DFT results

formula  symmetry  case  method  remark  energy of formation [eV per atom]  expt.
ordered Mg<sub>0.75</sub>Zn<sub>0.25</sub>Te  Pm-3m  -  PBEsol  -  -0.65  -
Ti<sub>2</sub>PbBaO<sub>6</sub>  Fm-3m  -  PBE  -  -2.67  -
Fe<sub>2</sub>NCl  C2  -  PBEsol  doubtful  -0.03  -
TaAlCSi  R3m  -  MACE-MPA-0 (machine-learned potential)  -  -0.17  -
Bi<sub>5</sub>ZrGd<sub>3</sub>  P6<sub>3</sub>/mcm  -  PBE+U  -  -0.67  -
BaSrHf2O6  P4/mmm  -  MS2  doubtful: it includes the strain energy of another functional's geometry  -3.55  -
VHfTaC3  P-3m1  P-3m1 order with 17% unlike pairs  PBE  -  -0.66  -
VSi4C5  P3m1  -  PBE  doubtful: it includes the strain energy of another functional's geometry  -0.10  -
VTiW<sub>2</sub>O<sub>8</sub>  Pmmm  -  r2SCAN  doubtful  -2.48  -
Pb<sub>2</sub>ReTaSi<sub>2</sub>  C2/m  -  SevenNet-l3i5 (machine-learned potential)  -  0.55  -
In<sub>6</sub>Au<sub>4</sub>Rb  P-6m2  -  vdW-DF  doubtful: it includes the strain energy of another functional's geometry  -0.19  -
V2AlC MAX phase  P63/mmc  -  PBE  -  -0.56  formation enthalpy -188 kJ/mol (give or take 0.037, at 298 K, from a reaction's equilibrium temperature)
CrV<sub>2</sub>Li<sub>6</sub>F<sub>18</sub>  C2/m  -  PBE+U  -  -3.07  -
NbSF<sub>2</sub>  P4/mmm  -  PBEsol  -  -2.06  -
M'-TaYO<sub>4</sub>  -  -  PBE  -  -3.32  formation enthalpy -2067 kJ/mol, or -3.571 eV/atom (M' monoclinic, powder, 298 K, oxide melt solution calorimetry with literature oxide enthalpies)
CuAgS  Pnma  -  AM05  -  -0.05  -
ordered MgZr<sub>0.5</sub>Ti<sub>0.5</sub>O<sub>3</sub>  P4/mmm  -  PW91  doubtful: it includes the strain energy of another functional's geometry  -2.63  -
ordered PtSe<sub>1.5</sub>S<sub>0.5</sub>  -  two-dimensional (2D) nanosheet  PBE  doubtful: it includes the strain energy of another functional's geometry  -0.37  -
Sr2NiTeO6  I4/m  -  r2SCAN  not the ground state; doubtful: it includes the strain energy of another functional's geometry  -2.13  -
Pd<sub>3</sub>Ag<sub>2</sub>Au<sub>4</sub>Sb<sub>3</sub>  P3m1  -  MACE-MPA-0 (machine-learned potential)  -  0.12  -
AlCo<sub>2</sub>CuO<sub>4</sub>  C2/m  -  LDA  -  -1.29  -
ordered Mg<sub>0.25</sub>Zn<sub>0.75</sub>Se<sub>0.5</sub>Te<sub>0.5</sub>  Pm  -  LDA  doubtful: it includes the strain energy of another functional's geometry  -0.61  -
MoVTaO<sub>8</sub>  Cm  -  rSCAN  doubtful: it includes the strain energy of another functional's geometry  -2.54  -
YSc2Ga2N5  R-3m  -  PET-MAD-S 1.6 (machine-learned potential)  -  -1.31  -